Calculated properties

crystal	symmetry	case	theory	remark	volume [Å³ per atom]	experiment
CsCdZn3As3	Pmm2, no. 25	-	r2SCAN meta-GGA	-	25	-
Pb3Cl2Br4	P-3m1, no. 164	-	rVV10	-	34	-
BeHg3STe3	Amm2, no. 38	-	r2SCAN meta-GGA	-	30	-
YTiZr6	P-6m2, no. 187	-	r2SCAN meta-GGA	-	24	-
UHg2	P6/mmm, no. 191	ε_biax = +2.4% in the (0001) plane	r2SCAN meta-GGA	-	24	unstrained UHg2 (P6/mmm): volume = 23.00 Å³/atom (diffraction)
UNiSb2	P4/nmm, no. 129	-	GGA-PBEsol	not the ground state	21	-
B8 aluminum phosphide	-	ε_biax = -0.75% in the (11-20) plane	GGA-PBEsol	-	16	-
RuNiPt6	I4/mmm, no. 139	-	MACE-MPA-0 (machine-learned potential)	-	15	-
BeAg2SiTe3S	P1, no. 1	-	r2SCAN meta-GGA	-	26	-
Ca6Sc2O	Fm-3m, no. 225	-	GGA-PBEsol	-	30	-
Hf3NbRh12	Im-3m, no. 229	-	GGA-PBEsol	-	15	-
K2Li2SrP2	R-3m, no. 166	ε_biax = -2% in the (0001) plane	PET-MAD-S 1.6 (machine-learned potential)	-	31	-